DFT results

[r2SCAN meta-GGA] VRhAs (vanadium rhodium arsenide) [Pnma, #62]: shear modulus = 87 GPa, Young's modulus E = 223 GPa
[r²SCAN+rVV10] vanadium(III) oxyfluoride [P41212, #92]: net magnetic moment μ = 0.67 μB/atom
[r2SCAN meta-GGA] NiAs-type magnesium polonide: E_form = -0.72 eV atom⁻¹
[r2SCAN meta-GGA] cubic double perovskite barium magnesium rhenium oxide: volume per atom = 13.2 Å3/atom [measured: volume 13.21 Å³/atom (diffraction)]
[DD-RSH-CAM with spin-orbit coupling] RbCdSb (rubidium cadmium antimonide) [P63/mmc, #194]: calculated DD-RSH-CAM minimum direct gap minus fundamental gap = 0.00 eV
[r²SCAN+rVV10] BaSb2O4 [C2/c]: calculated energy gap = 2.25 eV
[r²SCAN+U] sodium hexafluorocobaltate(III) [R-3, #148]: calculated smallest direct gap = 2.58 eV
[DFT (PBE)] copper(III) fluoride [P6322, #182]: largest atom-resolved magnetic moment = 0.86 μB, volume magnetization μ0M = 0.00 T, E(lowest non-FM order) − E(FM) = -130 meV per magnetic atom